First-principles data

zinc-blende ZnS, -3% strain along [001], no Poisson relaxation by DFT (PBEsol) => calculated energy gap 2.2 eV [experiment: unstrained ZnS (zinc blende, F-43m): band gap 3.7 eV]
IrRh2Si2 (space group C2/m) by vdW-DF3-opt2 => calculated energy gap 0.0 eV
CsKCd2OSe2 (space group Cm) by r²SCAN+D3(BJ) => calculated energy gap 2.0 eV
RuCoNiAl3 (space group P4mm), -1% biaxial strain parallel to (001) by DFT-LDA => calculated energy gap 0.0 eV
bromine(V) fluoride (space group Cmc21), under 1.5 GPa by HSE06+D3(BJ) => calculated energy gap 5.6 eV
TaWPd6 (space group Cmmm) by HSE06 hybrid DFT => calculated energy gap 0.0 eV
Ti3TaGa2C2 (space group P3m1) by r2SCAN meta-GGA => calculated energy gap 0.0 eV
ZrCu2Ni2Ga (space group Imm2), (001) plane strained biaxially by +1%, remaining dimensions unchanged by vdW-DF => calculated energy gap 0.0 eV
Ru6GeSi2 (space group P-62m) by HISS => calculated energy gap 0.0 eV
ZrIrSb (space group F-43m), -1.2% biaxial strain in the (001) plane by DFT (PBEsol) => calculated energy gap 1.4 eV [experiment: unstrained ZrIrSb (F-43m): optical gap 1.9 eV (diffuse reflectance)]
NiAuBi3 (space group P21/m), +6.75% shear strain between [010] and [001] by HISS => calculated energy gap 0.0 eV
ZrSn2S3Se3 (space group P3m1) by M06-SX => calculated energy gap 1.1 eV
Ga3AlN4 (space group P-43m) by HSE06 hybrid DFT => calculated energy gap 3.6 eV [experiment: Al0.25Ga0.75N (alloy, amorphous): optical gap 4.1 eV (film, from transmission cutoff near 300 nm, UV-visible transmission)]
GaBP2 (space group P-4m2), +0.8% uniaxial deformation along [100] by evGW@r²SCAN => calculated energy gap 1.5 eV
In3Ga2As5 (space group R3m), +1.5% biaxial strain parallel to (0001) by HSE06 hybrid DFT => calculated energy gap 0.4 eV
Cu4As (space group I4/m), -2.4% uniaxial strain along [110] by r²SCAN+D3(BJ) => calculated energy gap 0.0 eV
LaHf2Cd3In6 (space group C2/m), fixed LaHf2Zn3In6 cell by HSE06 hybrid DFT => calculated energy gap 0.0 eV
In4SbP3 (space group Pm-3m), fixed In4SbAs3 cell by HISS => calculated energy gap 0.0 eV
zirconium monotelluride (space group P-6m2), +0.8% biaxial strain parallel to (10-10) by rSCAN => calculated energy gap 0.0 eV
SrZn4 (space group I4/mmm) by HSE12 => calculated energy gap 0.0 eV
In3Ga2Al2Sb7 (space group I-4m2) by DD-PBE0+SOC => calculated energy gap 0.2 eV
Sr5MgS6 (space group C2/m), +1.2% uniaxial deformation along [010] by HSE06 hybrid DFT => calculated energy gap 3.5 eV
Ba2Te2SeS (space group P1) by HSE06 hybrid DFT (remark: doubtful: the k-mesh, or the interpolation on it, may be too coarse) => calculated energy gap 1.1 eV
Sn3MgO4 (space group Amm2), shear strain of +1.5% between the [010] and [100] directions by GLLB-SC => calculated energy gap 2.0 eV
GeTiO4 (space group Cc), -2% biaxial strain in the (100) plane by HSE06 hybrid DFT => calculated energy gap 6.2 eV
HgSO4 (space group Pmn21) by HSE06 hybrid DFT => calculated energy gap 3.2 eV [experiment: band gap 4.13 eV (298 K, UV-Vis-NIR transmittance)]
Cu2InGaS4 (space group I-4), +1.5% uniaxial deformation along [110] by MS2 => calculated energy gap 0.6 eV
SrSn2S3 (space group P-3m1), fixed CaSn2S3 cell by r2SCAN meta-GGA => calculated energy gap 0.6 eV
Rb2CdF2I2 (space group I4/mmm), -0.5% biaxial strain parallel to (001) by PBEsol+D3(BJ) => calculated energy gap 2.4 eV
OsIn3 (space group P42/mnm) by HISS => calculated energy gap 0.9 eV
MoPd4 (space group I4/m), +3% biaxial strain in the (001) plane by LDA (VWN) => calculated energy gap 0.0 eV
SnMoTe4 (space group Pmmn) by HSE06 hybrid DFT => calculated energy gap 0.0 eV